{"compound": "half-Heusler ZrNiSn", "space_group": "F-43m, #216", "method": "vdW-DF3-opt2", "formation energy [eV/atom]": -0.7}
{"compound": "anatase TiO2", "space_group": "I41/amd", "method": "revPBE", "calculated direct gap Eg^dir [eV]": 2.42, "experiment": "smallest direct gap = 3.5 eV (anatase)"}
{"compound": "LiZnPO4", "space_group": "Cc, #9", "method": "r²SCAN0", "calculated band gap [eV]": 7.5}
{"compound": "scheelite-type SrMoO4", "space_group": "I41/a, #88", "method": "rev-vdW-DF2", "longitudinal wave velocity vl [km/s]": 5.00, "transverse sound velocity vt [km/s]": 2.72, "characteristic Debye temperature Θ [K]": 368, "experiment": "longitudinal speed of sound = 5.106 km/s (298 K, Hill average from single-crystal elastic constants, ultrasonic pulse), transverse speed of sound = 2.83 km/s (298 K, Hill average from single-crystal elastic constants, ultrasonic pulse), Debye temperature = 252 K (scheelite, from elastic constants)"}
{"compound": "potassium niobium sulfide (K4Nb2S11)", "space_group": "Pca21, #29", "method": "SCAN", "lattice constant a [Å]": 13.210, "cell length b [Å]": 7.452, "c lattice constant [Å]": 17.986, "experiment": "a = 13.107, b = 7.471, c = 17.966 Å (293 K, diffraction, on the paper's own axes)"}
{"compound": "rock-salt EuS", "space_group": "Fm-3m, #225", "method": "vdW-DF3-opt2", "formation energy [eV/atom]": -2.3, "experiment": "formation enthalpy = -443.5 kJ/mol (rock-salt, 298 K)"}
{"compound": "scheelite-type KIO4", "method": "r²SCAN, corrected for spin-orbit coupling", "formation energy [eV/atom]": -0.7, "experiment": "formation enthalpy = -461 kJ/mol (298 K)"}
{"compound": "fcc Ni", "method": "r²SCAN+rVV10", "Ni spin moment [μ_B]": 0.81, "experiment": "ordered moment = 0.6 μB (fcc, for Ni, 0 K, neutron diffraction)"}
{"compound": "LiN3", "space_group": "C2/m", "method": "AM05", "second-order elastic constant C33 [GPa]": 137, "second-order elastic constant C44 [GPa]": 1.4, "second-order elastic constant C66 [GPa]": 15.1}
{"compound": "LaPO4", "space_group": "P21/c, #14", "method": "MACE-MPA-0 (a learned potential that was trained on PBE), at its own relaxed structure and not DFT's", "volume per atom [Å³/atom]": 13, "experiment": "volume = 12.66 Å³/atom (diffraction)"}
{"compound": "calcite (CaCO3)", "method": "PBE", "volume per atom [Å³/atom]": 13, "experiment": "volume = 12.29 Å³/atom (298 K, diffraction)"}
{"compound": "strontium gallium sulfide (SrGa2S4)", "space_group": "Fddd, #70", "method": "rVV10", "volume per atom [Å³/atom]": 24}
{"compound": "alpha-LiAlSi2O6", "method": "r²SCAN+D3", "second-order elastic constant C33 [GPa]": 292, "second-order elastic constant C44 [GPa]": 105, "second-order elastic constant C66 [GPa]": 87.4}
{"compound": "NbFeSb", "space_group": "F-43m", "method": "LDA", "second-order elastic constant C33 [GPa]": 358, "second-order elastic constant C44 [GPa]": 73.4, "second-order elastic constant C66 [GPa]": 73.4}
{"compound": "3C-GaP", "method": "r²SCAN-L", "formation energy [eV/atom]": -0.5, "experiment": "formation enthalpy = -103 kJ/mol (from red phosphorus, at 298 K, by solution calorimetry in liquid tin)"}
{"compound": "szomolnokite (FeSO4·H2O)", "method": "PBE0", "formation energy [eV/atom]": -1.4, "experiment": "formation enthalpy = -1243 kJ/mol for FeH2SO5 (298.15 K, compiled experimental value)"}
{"compound": "KF", "space_group": "Fm-3m", "method": "rVV10", "remark": "without LO-TO splitting", "maximum zone-center phonon frequency (no LO-TO splitting) [cm^-1]": 200, "experiment": "highest zone-centre phonon = 185.8 cm⁻¹"}
{"compound": "2H-GaS", "method": "OFR2", "volume per atom [Å³/atom]": 22, "experiment": "volume = 21.57 Å³/atom (diffraction)"}
{"compound": "KAg2SbS4", "space_group": "I-42m, #121", "method": "PBEsol", "lattice constant a [Å]": 6.698, "c lattice constant [Å]": 8.803, "experiment": "a = 6.886, c = 8.438 Å (crystal structure determination)"}
{"compound": "half-Heusler TiCoSb", "space_group": "F-43m, #216", "method": "LDA", "total magnetic moment per atom [Bohr magnetons per atom]": 0.0}
{"compound": "lacunar spinel GaMo4S8", "space_group": "F-43m, #216", "method": "MS2", "volume per atom [Å³/atom]": 18, "experiment": "volume = 17.77 Å³/atom (diffraction)"}
{"compound": "Fe2P-type Pd2Si", "method": "LAK", "formation energy [eV/atom]": -0.5, "experiment": "formation enthalpy = -240.2 kJ/mol"}
{"compound": "ZnWO4", "space_group": "P2/c", "method": "B3LYP", "εs": 19, "experiment": "static permittivity = 16.6"}
{"compound": "Hg3AsS4Cl", "space_group": "P63mc, #186", "method": "RPBE", "remark": "it relaxed far from the starting structure", "formation energy [eV/atom]": -0.1}
{"compound": "fcc Ca", "method": "HSEsol", "total magnetic moment per atom [Bohr magnetons per atom]": 0.0}
{"compound": "Cs4Ge(P2Se6)2", "space_group": "Pca21, #29", "method": "rev-vdW-DF2", "volume per atom [Å³/atom]": 32, "experiment": "volume = 32.01 Å³/atom (293 K, diffraction)"}
{"compound": "Heusler Mn2VAl", "space_group": "Fm-3m", "method": "BEEF-vdW", "formation energy [eV/atom]": -0.3}
{"compound": "chalcostibite CuSbS2", "space_group": "Pnma", "method": "HSE06+D3", "lattice constant a [Å]": 5.933, "cell length b [Å]": 3.735, "c lattice constant [Å]": 14.218, "experiment": "a = 6.021, b = 3.802, c = 14.501 Å (orthorhombic chalcostibite, powder XRD, on the paper's own axes)"}
{"compound": "praseodymium arsenide (PrAs)", "space_group": "Fm-3m, #225", "method": "rVV10", "remark": "4f levels left out", "calculated band gap [eV]": 0.0}
{"compound": "wurtzite GaN", "space_group": "P63mc", "method": "MS2", "lattice constant a [Å]": 3.191, "c lattice constant [Å]": 5.195, "experiment": "a = 3.19 Å (300 K)"}
{"compound": "Ti2GaN", "space_group": "P63/mmc", "method": "rev-vdW-DF2", "formation energy [eV/atom]": -1.3}
{"compound": "NH4Cl", "space_group": "P-43m", "method": "LDA", "second-order elastic constant C33 [GPa]": 55.8, "second-order elastic constant C44 [GPa]": 19.7, "second-order elastic constant C66 [GPa]": 19.7}